When tetragonal Sb$_{2}$O$_{2}$Te (space group I4/mmm) is calculated with rMS-RPBEl, the atomic volume is 18.6 Å³ per atom. When Ga2SeTe2 (space group Imm2) is calculated with GGA-PBEsol, the atomic volume is 28.9 Å³ per atom. When monoclinic Cu$_{2}$CdSiSe$_{2}$Te$_{2}$ (space group C2) is calculated with GGA-PBEsol, the atomic volume is 24.5 Å³ per atom. We ran CHGNet 0.3.0 (machine-learned potential) on monoclinic Ta$_{3}$V (space group P2/m) and found that its atomic volume is 17.1 Å³ per atom. We ran MACE-MPA-0 (machine-learned potential) on tetragonal YSc$_{4}$ (space group I4/mmm) and found that its atomic volume is 26.2 Å³ per atom. We ran PBEsol+U on Si3GeO8 (space group Pmmm) and found that its atomic volume is 8.2 Å³ per atom. When orthorhombic NbMo$_{2}$ (space group Cmcm) is calculated with HSE06, the atomic volume is 16.1 Å³ per atom. When trigonal CsYSe$_{2}$ (space group P$\bar{3}$m1) is calculated with vdW-DF2, the atomic volume is 35.1 Å³ per atom. We ran rSCAN on orthorhombic TiRuNiZn (space group Pmmm) and found that its atomic volume is 13.0 Å³ per atom. When ReAlPb (space group P4/nmm) is calculated with GGA-PBEsol, the atomic volume is 18.8 Å³ per atom. We ran TPSS on monoclinic Li$_{2}$Sn$_{2}$Se$_{3}$ (space group C2/m) and found that its atomic volume is 24.6 Å³ per atom. We ran HSE06 on hexagonal Ni$_{3}$Sn (space group P6$_{3}$/mmc) (uniaxial [1$\bar{1}$00] strain of +2.4%) and found that its atomic volume is 12.6 Å³ per atom. In experiments on unstrained Ni3Sn (P63/mmc), the volume is 12.89 Å³/atom (diffraction). When AuTe2S (space group Cm) is calculated with HSE06, the atomic volume is 27.8 Å³ per atom. We ran r²SCAN on HfRuSi (space group Pnma) and found that its atomic volume is 15.7 Å³ per atom. We ran GGA-PBEsol on orthorhombic ordered Mg$_{0.6}$Zn$_{0.2}$Cd$_{0.2}$ (space group Imm2) (at p = 1.5 GPa) and found that its atomic volume is 20.0 Å³ per atom. We ran MACE-MPA-0 (machine-learned potential) on orthorhombic MgPtPdGa (space group Pmmm) and found that its atomic volume is 15.2 Å³ per atom. We ran r²SCAN on Cd3Zn2Se2Te3 (space group R3m) and found that its atomic volume is 29.9 Å³ per atom. We ran r²SCAN on Ba3GeS2O3 (space group R3m) and found that its atomic volume is 24.3 Å³ per atom. When tetragonal Li$_{2}$BaP$_{2}$ (space group I4/mmm) is calculated with SCAN, the atomic volume is 19.9 Å³ per atom. When GaAl4N2As3 (space group R3m) is calculated with GGA-PBEsol, the atomic volume is 17.4 Å³ per atom. When hexagonal LuTeH (space group P$\bar{6}$m2) is calculated with LDA, the atomic volume is 16.9 Å³ per atom. We ran GGA-PBEsol on rhombohedral ZrTi$_{2}$TaN$_{4}$ (space group R3m) and found that its atomic volume is 10.2 Å³ per atom. When L12 TiPt$_{3}$ (at p = 8 GPa) is calculated with r2SCAN+rVV10, the atomic volume is 14.6 Å³ per atom. Experiment gives TiPt3 (Pm-3m) at ambient pressure a volume of 14.80 Å³/atom (diffraction). We ran r2SCAN+D3(BJ) on tetragonal La$_{4}$SnSe$_{2}$S (space group I4/mmm) and found that its atomic volume is 29.3 Å³ per atom. We ran HSE06+D3 on γ-indium monoselenide (space group R3m) and found that its atomic volume is 30.1 Å³ per atom. When IrSn2 (space group Fm-3m) is calculated with LDA, the atomic volume is 21.1 Å³ per atom. Measurements on it find a volume of 21.22 Å³/atom (diffraction). We ran GGA-PBEsol on hexagonal Ta$_{2}$Sn (space group P6$_{3}$/mmc) and found that its atomic volume is 18.6 Å³ per atom. We ran rVV10 on TiSn3S6Te2 (space group P3m1) and found that its atomic volume is 24.9 Å³ per atom. When rhombohedral ZrSn$_{3}$S$_{8}$ (space group R$\bar{3}$m) is calculated with rVV10, the atomic volume is 23.9 Å³ per atom. We ran r²SCAN on cubic lithium hydride (space group Fm$\bar{3}$m) and found that its atomic volume is 8.2 Å³ per atom. Experiment gives it a volume of 8.16 Å³/atom (diffraction). We ran GGA-PBEsol on rhombohedral NaNCO (space group R3m) and found that its atomic volume is 14.2 Å³ per atom. Experimentally, it has a volume of 13.93 Å³/atom (diffraction). When monoclinic CsKAg$_{2}$ZrS$_{4}$ (space group P2) (under biaxial strain of +1.2% in the (010) plane) is calculated with r²SCAN, the atomic volume is 28.9 Å³ per atom.